First-principles data

According to HSE, Y2CuO4 (Cmce) has a calculated smallest direct band-gap energy Eg,dir of 3.43 eV. At the HSE level, trigonal Pb4I3Br5 (P3m1, trigonal) shows a calculated smallest direct band-gap energy Eg,dir of 3.01 eV, a calculated Eg^SOC of 2.29 eV and a calculated SOC-corrected minimum direct gap of 2.31 eV. According to HSE, InSe3 (P1) has a calculated smallest direct band-gap energy Eg,dir of 1.81 eV and a calculated Eg^SOC of 1.66 eV. According to r²SCAN+rVV10, Ba3Sn2Sb4 (C2/c) has a calculated smallest direct band-gap energy Eg,dir of 0.46 eV and a calculated Eg^SOC of 0.35 eV. At the HSE level, rhombohedral Ac3CeRb3O8 (R-3m, rhombohedral) shows a calculated smallest direct band-gap energy Eg,dir of 4.22 eV, a calculated Eg^SOC of 3.79 eV and a calculated SOC-corrected minimum direct gap of 3.83 eV. According to HSE, BaAlH5 (Pna21) has a calculated smallest direct band-gap energy Eg,dir of 3.80 eV and a calculated Eg^SOC of 3.65 eV. At the HSE level, orthorhombic InEuCl3 (Cmcm, orthorhombic) shows a calculated smallest direct band-gap energy Eg,dir of 2.32 eV. According to HSE, trigonal TlCsSiF6 (P312, trigonal) has a calculated smallest direct band-gap energy Eg,dir of 6.01 eV, a calculated Eg^SOC of 5.54 eV and a calculated SOC-corrected minimum direct gap of 5.78 eV. According to HSE, orthorhombic SnEu2O4 (Pbam, orthorhombic) has a calculated smallest direct band-gap energy Eg,dir of 0.26 eV. According to HSE, KAcTe2 (P63/mmc) has a calculated smallest direct band-gap energy Eg,dir of 2.82 eV, a calculated Eg^SOC of 2.22 eV and a calculated SOC-corrected minimum direct gap of 2.56 eV. At the HSE level, Zn2GaTaN4 (Pmn21) shows a calculated smallest direct band-gap energy Eg,dir of 3.99 eV, a calculated Eg^SOC of 3.86 eV and a calculated SOC-corrected minimum direct gap of 3.99 eV. At the HSE level, triclinic UH4C8O6 (P-1, triclinic) shows a calculated smallest direct band-gap energy Eg,dir of 3.30 eV, a calculated Eg^SOC of 3.14 eV and a calculated SOC-corrected minimum direct gap of 3.22 eV. At the HSE level, Cs2PdBrCl5 (I4mm) shows a calculated smallest direct band-gap energy Eg,dir of 2.16 eV, a calculated Eg^SOC of 1.92 eV and a calculated SOC-corrected minimum direct gap of 2.15 eV. At the HSE level, monoclinic OsAg3F8 (P2, monoclinic) shows a calculated smallest direct band-gap energy Eg,dir of 1.46 eV. At the HSE level, trigonal SnGa5Ac3O14 (P321, trigonal) shows a calculated smallest direct band-gap energy Eg,dir of 4.97 eV, a calculated Eg^SOC of 4.80 eV and a calculated SOC-corrected minimum direct gap of 4.90 eV. When WS2 (P63/mmc) is measured, the smallest direct gap is 1.98 eV (300 K, A exciton transition energy, exciton binding not added) and the band gap is 1.49 eV (scanning tunnelling spectroscopy). According to GW (G0W0 from r²SCAN), 2H-tungsten disulfide (P63/mmc, hexagonal) has a calculated smallest direct band-gap energy Eg,dir of 2.31 eV, a Z(VBM) of 0.76, a Z factor at the conduction band edge of 0.77, a calculated Eg^SOC of 1.59 eV and a calculated SOC-corrected minimum direct gap of 2.05 eV.